Calculated properties

[SCAN] CaZn2O3 (I4/mmm): calculated VBM–CBM gap = 1.63 eV
[GGA-PBEsol] ZrSiC2 (P3m1), -1.2% uniaxial strain along [11-20]: calculated VBM–CBM gap = 0.72 eV
[GW (G0W0 from LDA)] PbCl2 (Fm-3m): calculated VBM–CBM gap = 4.83 eV [lab value: PbCl2 (Pnma): band gap = 4.86 eV (probably a direct gap, at an unstated temperature, from optical spectra, on microcrystals embedded in NaCl)]
[AM05] β-Ti: calculated VBM–CBM gap = 0.00 eV [lab value: band gap = 0 eV (β (bcc), metallic, no gap)]
[GGA-PBE] rock-salt NaF (Fm-3m), -1% uniaxial strain along [111]: calculated VBM–CBM gap = 6.12 eV [lab value: unstrained NaF (Fm-3m): band gap = 11.5 eV (approximate)]
[GW (G0W0 from PBE)] zincblende BP, P = 20 GPa: calculated VBM–CBM gap = 1.79 eV [lab value: BP (zinc blende, F-43m) at ambient pressure: band gap = 2.0 eV]
[HSE] rocksalt NaCl (Fm-3m, #225), P = 4 GPa: calculated VBM–CBM gap = 7.14 eV [lab value: NaCl (cubic, Fm-3m) at ambient pressure: band gap = 8.8 eV]
[GGA-PBE] zincblende AlAs, with the lattice vectors of GaAs: calculated VBM–CBM gap = 1.45 eV [lab value: unstrained AlAs (F-43m): band gap = 2.16 eV (298 K)]